Calculated properties

1. Te₂Se in P6₃mc, +3% [0001] uniaxial strain, lateral dimensions fixed: r2SCAN+rVV10 calculated band gap E_g 0.7 eV
2. NaAu3ZrTe4 in P-42m: DFT (r2SCAN) calculated band gap E_g 0.9 eV
3. Hg5SnSe5Te in Pmm2: SCAN calculated band gap E_g 0.0 eV
4. In5P3As2 in C2: DFT (r2SCAN) calculated band gap E_g 0.6 eV; vs measured: In5P3As2 (alloy, F-43m): band gap 0.93 eV (film, 4 K, photoluminescence)
5. Hg₆Sr₂RaAs₆ in P3̄1m: hybrid DFT (HSE06) calculated band gap E_g 0.0 eV
6. C₄Br₄S₃ in P1̄: HSE06+D3(BJ) calculated band gap E_g 2.5 eV
7. ZrS in P4/nmm, (110) biaxial strain, ε = +1.5%: hybrid DFT (HSE06) calculated band gap E_g 0.0 eV; vs measured: unstrained ZrS (NaCl type, Fm-3m): band gap 0 eV (a metal, no gap)
8. SnCuPd₂ in P4/mmm: optB88-vdW calculated band gap E_g 0.0 eV
9. TaCr2InB4 in Pmmm: hybrid DFT (HSE06) calculated band gap E_g 0.0 eV
10. SnIn2Se4 in R-3m: DFT (LDA) calculated band gap E_g 0.0 eV
11. SrGeP2O8 in C2/m, +2.4% biaxial strain in the (001) plane: hybrid DFT (HSE06) calculated band gap E_g 6.0 eV
12. LiNaCs₄B₂P₄ in Cm: DFT-PBEsol calculated band gap E_g 1.7 eV
13. tetragonal SrHfO3 in I4/mcm: hybrid DFT (HSE06) calculated band gap E_g 5.7 eV; vs measured: SrHfO3 (cubic perovskite, Pm-3m): band gap 6.1 eV
14. C₁₈H₁₈Br₂N₂O₂ in P1̄, at 2 GPa: HSE06+D3(BJ) calculated band gap E_g 4.3 eV
15. Fe5Pt4Pd in Pmmm, at 4 GPa: DFT (r2SCAN) calculated band gap E_g 0.0 eV
16. Mg6Co4ZnCdSi4 in Cm, on the lattice of Mg6Ir4ZnCdSi4: DFT (LDA) calculated band gap E_g 0.0 eV
17. Ni₃CoNb₄Si₄ in Pm: DFT (r2SCAN) calculated band gap E_g 0.0 eV
18. CrAgTeF₂ in P4/mmm, parallel spins: r2SCAN-L calculated band gap E_g 0.0 eV
19. C₉H₁₁NO₃ in P1, at 2 GPa: GW (G0W0 from r2SCAN) calculated band gap E_g 5.7 eV
20. ZrHf₂Se₅Te in P3m1: hybrid DFT (HSE06) calculated band gap E_g 0.0 eV
21. Gd6TaO12 in R-3: hybrid DFT (HSE06) calculated band gap E_g 0.0 eV
22. hcp Mg in P63/mmc: DFT-PBEsol calculated band gap E_g 0.0 eV; vs measured: band gap 0 eV (a metal, no gap)
23. RuHfBr₆ in P3̄1m: B1WC calculated band gap E_g 2.8 eV
24. GaAl4As4Sb in Imm2: LC-ωPBE (remark: doubtful: the k-mesh, or the interpolation on it, may be too coarse) calculated band gap E_g 7.3 eV